Computed values

ordered In0.5Ga1.5O3 [Cm, no. 8] was studied in DFT (PBEsol) (remark: doubtful: it includes the strain energy of another functional's geometry), where its formation energy per atom equals -1.7 eV/atom.
Within MACE-MPA-0+D3(BJ) (machine-learned potential), ordered AlTa0.5Nb0.5O4 [Cm, no. 8] (+1.5% isotropic strain within the (001) plane) is found to have an E_strained − E_unstrained of 5.590 meV per atom and an average in-plane stress (tensile positive) of 4.832 GPa.
Within MACE-MPA-0 (machine-learned potential), ZnCa3O4 [P-6m2, no. 187] is found to have a formation energy per atom of -2.6 eV/atom.
AlCu2Zr [Fm-3m, no. 225] (constrained to the ZrCu2Cd lattice) was studied in DFT (PBEsol), where its N(E) within ~0.2 eV of E_F equals 0.325 states/eV per atom and its ⟨v_F⟩ equals 7.065 10⁵ m/s.
Within MACE-MPA-0 (machine-learned potential), ordered AlP0.5As0.5 [P3m1, no. 156] is found to have a mean atomic volume of 22 A^3/atom.
Within DFT (PBE), Mg2AsI [P3m1] (-2.25% biaxial strain in the (10-10) plane, other dimensions held) is found to have a calculated E_g (direct) of 1.663 eV.
Within hybrid DFT (HSE06), a sheet of WMoS2Se2 (+1.6% biaxial strain in its plane) (remark: doubtful) is found to have an electron affinity χ of 3.9 eV.
Within DFT-LDA, InN [F-43m] (remark: without LO-TO splitting) is found to have a top zone-centre optical mode of 468 1/cm. Experimentally, InN (F-43m) has a highest zone-centre phonon of 457 cm⁻¹ (film, Raman scattering).
NiCuAl6 [P-6m2] was studied in DFT (PBE), where its N(E) within ~0.2 eV of E_F equals 0.495 states/eV per atom.
Within HSEsol, ordered In0.5Al0.5P [P-4m2, no. 115] is found to have a calculated E_g (direct) of 2.459 eV. Measurements on In0.5Al0.5P (alloy, F-43m) find a smallest direct gap of 2.69 eV (film, 5 K).
Within DFT (PBEsol), NiMn [P-6m2, no. 187] (remark: not the ground state; doubtful) is found to have a lowest optical-branch frequency at the BZ center (negative for an imaginary mode) of 185.5 1/cm.
Within PBE+D3(BJ), MoW2S4Se2 [P3m1, no. 156] (+1% [0001] uniaxial strain) (remark: doubtful) is found to have an electron effective mass of 0.56 m_0.